First-principles data

Calculations on LaFe4Sb12 in Im-3 (+2.25% biaxial strain in the (111) plane) with PBEsol yield a mean atomic volume of 22.5 Å3/atom.

With SevenNet-0 (machine-learned potential), we obtain for orthorhombic Cu2NiSn in Amm2 (under biaxial strain of +2% in the (001) plane, other dimensions fixed) an energy relative to the unstrained structure of 9.893 meV/atom and a mean in-plane normal stress in the tension-positive convention of 5.391 GPa.

With HSE06@PBE, we obtain for CdZn3S2Se2 in P3m1 a computed energy gap of 1.73 eV.

With PBE, we obtain for orthorhombic NaLiC2 in Imm2 (under biaxial strain of +3% in the (010) plane, other dimensions fixed) (remark: doubtful) a minimum first-shell distance around Li of 2.287 angstrom and a maximum distance from Li to its first-shell neighbors of 2.287 angstrom.

With MACE-MPA-0 (machine-learned potential), we obtain for hexagonal CdIn2GeO6 in P-6m2 an elastic tensor component C44 of 34.60 GPa, a polycrystalline Poisson's ratio ν (Hill average) of 0.348, a speed of sound (longitudinal, polycrystalline) of 4.381 km s⁻¹, a polycrystalline transverse sound velocity of 2.115 km s⁻¹ and a Debye temperature derived from elastic moduli of 295.0 K.

With r2SCAN, we obtain for BaSrZr2O6 in P4/mmm (+2% biaxial strain in the (001) plane) a computed direct band gap of 3.926 eV.

Calculations on Bi2Te3 in R-3m (+1.5% biaxial strain in the (0001) plane, other dimensions held) with LDA yield an energy relative to the unstrained structure of 4.592 meV/atom and a mean in-plane normal stress in the tension-positive convention of 1.428 GPa.

Calculations on monoclinic TiNb2N3 in C2/m with SevenNet-l3i5 (machine-learned potential) yield a mean atomic volume of 10.6 Å3/atom.

Calculations on monoclinic TaAs2 in C2/m with r2SCAN yield a ρ_calc of 10.13 g cm⁻³, a mean nearest-neighbour distance of 2.603 angstrom, a lattice constant a of 9.369 angstrom, a b-axis lattice constant of 3.419 angstrom, a cell length c of 7.803 angstrom and a conventional unit-cell parameter β of 119.8 degrees. Experiment gives it a density of 10.34 g/cm³ (NbAs2 type, X-ray density, X-ray diffraction) and a = 9.35, b = 3.388, c = 7.76 Å (on the paper's own axes).

Calculations on monoclinic ZrGe3Si2N8 in Pm with HSE06@PBE yield a computed energy gap of 3.48 eV.

With PET-MAD-S 1.6+D3(BJ) (machine-learned potential), we obtain for Sb2Te3 in R-3m (+2% biaxial strain in the (0001) plane, other dimensions held) an energy relative to the unstrained structure of 6.198 meV/atom and a mean in-plane normal stress in the tension-positive convention of 1.446 GPa.

With GW (G0W0@PBE), we obtain for cubic SrTiO3 (under uniaxial strain of -1.5% in the [001] direction) a computed energy gap of 3.29 eV. In experiments on unstrained SrTiO3 (Pm-3m), the band gap is 3.2 eV (bulk).

With PBEsol, we obtain for RuPd2NiGe2 in P-4m2 a N(E) within ~0.2 eV of E_F of 0.759 states/eV per atom.

With RPBE, we obtain for inverse Heusler Mn2CoSi (remark: doubtful) an enthalpy of formation of -0.36 eV/atom.

Calculations on hexagonal W3MoSe8 in P-6m2 (under uniaxial strain of +3% in the [11-20] direction) with GFN1-xTB (tight binding) yield a reciprocal of the direction-averaged inverse hole effective mass of 0.762 m₀, an energy relative to the unstrained structure of 7.954 meV/atom and a σ (uniaxial, tension positive) of 4.293 GPa.

Calculations on tetragonal YNbO4 in P-4m2 with MACE-MPA-0 (machine-learned potential) yield a lowest ω_opt(Γ) (< 0 if imaginary) of -182.8 cm^-1.

Calculations on hexagonal InAlS3 in P6_3/mmc with PBE (remark: without LO-TO splitting) yield an ω_max(Γ) of 428 cm^-1.

Calculations on trigonal C2Ge5Si5 in P3m1 with r2SCAN yield a N(E) within ~0.4 eV of E_F of 0.086 states/eV per atom.

With PBE, we obtain for tetragonal Mn2HgSi in P4/mmm a magnetization M of 1.19 Bohr magnetons per atom.

With optB88-vdW, we obtain for MoReS2Se2 in Cm (+1% biaxial strain in the (100) plane) a N(E) within ~0.2 eV of E_F of 0.446 states/eV per atom.

Calculations on L10 MnGa in P4/mmm (spin-unpolarized) with PBEsol yield a N(E) within ~0.4 eV of E_F of 1.711 states/eV per atom and an E − E_FM (FM-initialized reference) of 425.9 meV per Mn atom.

Calculations on WPO5 in P4/nmm with PBEsol yield a mean atomic volume of 11.5 Å3/atom. As measured, WPO5 (Pna21) has a volume of 13.67 Å³/atom (diffraction).

With PBE, we obtain for a 2D sheet of Si2AsP (in-plane strain: +4%, biaxial) (remark: doubtful) an electron affinity (EA) of 4.22 eV.

With rev-vdW-DF2, we obtain for orthorhombic ScB2N3 in Cmcm (at 4 GPa) a lattice constant a of 2.692 angstrom, a b-axis lattice constant of 15.74 angstrom, a cell length c of 5.146 angstrom, a ρ_calc of 3.308 g cm⁻³ and a mean nearest-neighbour distance of 1.537 angstrom.

Calculations on trigonal Ga5InN6 in P3m1 with GFN1-xTB (tight binding) yield a mean atomic volume of 13.6 Å3/atom.

Calculations on Ba3Ti2PbO9 in Amm2 (at 16 GPa) with PBE yield a maximum distance from Pb to its first-shell neighbors of 2.122 angstrom and a (V − V_0)/V_0 of -9.414 %.

Calculations on tetragonal ZrCd2 in I4/mmm with PBE (remark: without LO-TO splitting) yield an ω_max(Γ) of 147 cm^-1.

With PET-OMat-S (machine-learned potential), we obtain for orthorhombic LiMnRhO4 in Imma (under uniaxial strain of -2% in the [100] direction) an energy relative to the unstrained structure of 2.428 meV/atom and a σ (uniaxial, tension positive) of -3.706 GPa.

Calculations on rhombohedral YSc2In2N5 in R-3m with PBEsol (remark: without LO-TO splitting) yield an ω_max(Γ) of 600 cm^-1.

With r2SCAN+rVV10, we obtain for a sheet of Ti2S3Se an ionization energy of 5.73 eV.

Calculations on rhombohedral ScInGaAlO6 in R3 ((0001) in-plane biaxial strain of -3%) with PBEsol yield a lattice constant a of 5.013 angstrom, a cell length c of 14.12 angstrom, a ρ_calc of 5.714 g cm⁻³, a mean nearest-neighbour distance of 1.940 angstrom, a minimum first-shell distance around In of 2.057 angstrom and a maximum distance from In to its first-shell neighbors of 2.252 angstrom.

Calculations on alpha-GaPO4 with PBE yield an enthalpy of formation of -2.12 eV/atom. Experimentally, it has a formation enthalpy of -1413 kJ/mol (trigonal).